First-principles data

| crystal | space group | system | theory | remark | result | lab value |
|---|---|---|---|---|---|---|
| In5P4Sb | R3m | (11-20)-oriented surface, 6.4 Å thick film | vdW-DF-cx | - | electron affinity χ 4.5 eV | - |
| Li2TaNbO6 | R3 | neutral Ta_{Li} center (site 1 of 2), pure-element reservoirs, 40-atom supercell | PET-OMat-S+D3(BJ) (machine-learned potential) | - | formation energy 2.5 eV | - |
| Fe3Au5 | P2/m | - | EAM (force field) | - | atomic volume 15 Å^3/atom | - |
| CoPd2Ni3 | Amm2 | - | MACE-MPA-0 (machine-learned potential) | without LO-TO splitting | top zone-centre optical mode 239 cm⁻¹ | - |
| In4As3Sb | Pmm2 | - | PBE | - | atomic volume 31 Å^3/atom | - |
| Mg2SSe | C2/m | (11-20) biaxial strain ε = -2.4% (a {110} plane of the underlying cubic structure) | PBEsol | - | length of lattice vector a 6.354 Å; b 3.812 Å; unit cell dimension c 6.357 Å | - |
| Fe2Co6PdPtNi6 | I-42m | - | PET-OMat-S (machine-learned potential) | - | ΔHf 0.0 eV atom⁻¹ | - |
| MgPtTiO4 | Imma | - | PET-OMat-S (machine-learned potential) | - | atomic volume 12 Å^3/atom | - |
| InOCl | Pmmn | two-dimensional (2D) nanosheet, 1 layer thick | PBE+D3 | doubtful | mh* (harmonic average over directions) 1.318 m_e | - |
| SnSiO4 | P21 | - | LDA | - | ΔHf -2.2 eV atom⁻¹ | - |
| In6AlGaSe8 | P-42m | - | PW91 | doubtful: the cell and its end members may not have kept one structure | enthalpy of mixing ΔH_mix from the I-42m end members In3GaSe4 and In3AlSe4 0.069 meV/atom | - |
| Zr3TaSi2Ge2 | Fmmm | - | PET-OMAD-S (machine-learned potential) | - | isotropic shear modulus μ (Hill approximation) 39.37 GPa; VRH-averaged elastic modulus E 107.5 GPa; highest Γ-point phonon frequency of the simulation cell 350.7 cm⁻¹ | - |
| TiW | Cmmm | (010) surface, 6.8 Å film | r2SCAN | - | surface energy per unit area 2.7 J m-2 | - |
| Ga2SeS | R3m | two-dimensional (2D) nanosheet, N = 2 layers | PBE+D3(BJ) | - | calculated minimum vertical band gap 1.604 eV | - |
| HfSSe | P3m1 | Bi_{Se} center, 11.1% Bi doping | HSEsol | doubtful | net spin magnetisation per cell 0.005 μB; maximum spin magnetic moment on a single atom 0.001 μB | - |
| K2Na2H4Se3S | Cm | - | PET-OMat-S+D3(BJ) (machine-learned potential) | - | ΔHf -0.7 eV atom⁻¹ | - |
| SnSSe | P3m1 | - | r²SCAN+D3(BJ) | - | calculated bandgap 1.0 eV | SnSSe (alloy, P-3m1): band gap 1.59 eV (nanostructure, diffuse reflectance) |
| YTaC2 | R-3m | (11-20)-oriented surface, 9.7 Å thick film | RPBE | - | electron work function 3.0 eV | - |
| AlB2N3 | P3m1 | - | PBEsol | - | calculated minimum vertical band gap 3.997 eV | - |
| TiCd | P4/nmm | (100) surface, 7.2 Å film | r2SCAN | - | N(E) within ~0.2 eV of EF 1.186 states/eV per atom | - |
| Ta2Br5Cl3 | Cm | - | PBE+D3(BJ) | - | length of lattice vector a 12.21 Å; b 6.925 Å; unit cell dimension c 8.613 Å | - |
| Ca2GeO4 | P21/c | neutral Ge_{Ca} center (site 2 of 2), cell size N_atoms = 28 | optB88-vdW | - | calculated largest gap near EF 3.280 eV; calculated E_gap (HOMO-LUMO) 3.280 eV | - |
| ScVC2 | R-3m | - | RPBE | doubtful: it includes the strain energy of another functional's geometry | ΔHf -0.5 eV atom⁻¹ | - |
| Al4TeSe2S | P3m1 | As_{Se} center (site 2 of 2), 1 in every 8 substituted | PBE+D3(BJ) | - | length of lattice vector a 3.789 Å; unit cell dimension c 16.05 Å; avg. dopant–NN distance (3 neighbors) 2.413 Å; volume change per atom -0.940 % | - |
| Ti9Se2 | Pbam | (010)-oriented surface, 15.3 Å thick film | LDA | doubtful: it includes the strain energy of another functional's geometry | surface energy per unit area 1.7 J m-2 | - |
| Mg2Zn3Te5 | R3m | (010) surface, 4.4 Å film | PBE+D3 | - | calculated bandgap 2.8 eV | - |
| SnSiC2 | P3m1 | Al substituting for Sn (site 1 of 3), 1 in 9 | PBEsol | - | substitution energy E_sub -1.2 eV | - |
| EuPb3Te4 | Pm-3m | Sb substituting for Te (next to 6 Pb), 6.25% Sb | PBE | doubtful | net spin magnetisation per cell 27.01 μB | - |
| TiSSe | P63mc | two-dimensional (2D) nanosheet, 1 layer thick | r²SCAN+rVV10 | - | electron affinity χ 5.7 eV | - |
| TaNbN2 | P-6 | - | MACE-MPA-0 (machine-learned potential) | - | atomic volume 11 Å^3/atom | - |
| TiSi2 | - | (001)-oriented film, around 9 Å in thickness | MS2 | - | N(E) within ~0.2 eV of EF 0.772 states/eV per atom | - |
| C | Fmmm | sheet, 2 layers | rev-vdW-DF2 | - | average nearest-neighbour interatomic distance 1.423 Å; height difference Δz between the highest and lowest atoms 3.352 Å; average layer spacing d_avg 3.352 Å | - |